Calculated properties

Calculations on Pb4Hg4Se7S (space group P3m1) with DFT-r2SCAN yield a hole mass (harmonic mean over directions) of 0.721 m_e and an energy of mixing from PbHgS2 and PbHgSe2 in the P3m1 structure of 5.618 meV/atom.
Calculations on SrCaRuCuO6 (space group R3) with PBEsol+SOC (remark: doubtful: the cell and its end members may not have kept one structure) yield an energy of mixing from Ca2RuCuO6 and Sr2RuCuO6 in the R3 structure of 8.550 meV/atom.
Calculations on RuTaGe (space group P-6m2, hexagonal) with DFT-r2SCAN yield a lattice constant a of 4.270 Å and a lattice constant c of 2.905 Å.
In experiments on PtO2 (P-3m1), the band gap is 1.8 eV (nanostructure, quoted from Jin et al.). With vdW-DF3-opt2, we obtain for the (001) surface of PtO2 (space group Pa-3) (9.8 Å film) (remark: doubtful: the gap is so narrow that the bands may be crossed or inverted) a theoretical band gap of 0.0 eV.
Calculations on Ni$_4$ScMg$_3$ (space group P4/mmm, tetragonal) with DFT-HSE06 yield a theoretical band gap of 0.0 eV.
Calculations on Ba$_2$PoMnO$_6$ (space group Fm-3m, cubic) with vdW-DF-C09 (remark: not the ground state; doubtful: it includes the strain energy of another functional's geometry) yield a formation energy of -2.3 eV per atom.
Calculations on a (010)-oriented AgScTe$_2$O$_8$ surface (space group Cmmm, orthorhombic) (thickness t = 10.7 Å) with DFT-r2SCAN yield an ionization potential of 5.8 eV.
Experimentally, LaLuO3 (Pnma) has an optical gap of 5.6 eV (at an unstated temperature, on a single crystal). With DD-RSH-CAM, we obtain for lanthanum lutetium oxide (space group Pnma, orthorhombic) a theoretical widest gap near the Fermi level of 7.706 eV and a theoretical gap between filled and empty levels of 7.706 eV.